First-principles data

According to optB86b-vdW, Ca2MgAsN [P4/mmm] has an energy of formation of -1.12 eV/atom.
According to PET-MAD-S 1.6 (machine-learned potential), CdHg2ZnTe4 [R3m] has an elastic constant C44 of 11.59 GPa, a Poisson's ratio (Hill average) of 0.346, a longitudinal speed of sound in a polycrystal of 2.965 km/s, a transverse speed of sound in a polycrystal of 1.438 km/s and an elastic Debye temperature of 149.0 K.
According to HSE06, BeHgZn2Se4 [R3m] has a theoretical band gap of 1.42 eV.
According to rVV10, C16H8N2 [P-1] (at 1 GPa) has a volume of 9.5 Å³/atom. When C16H8N2 (P-1) at ambient pressure is measured, the volume is 10.40 Å³/atom (293 K, diffraction).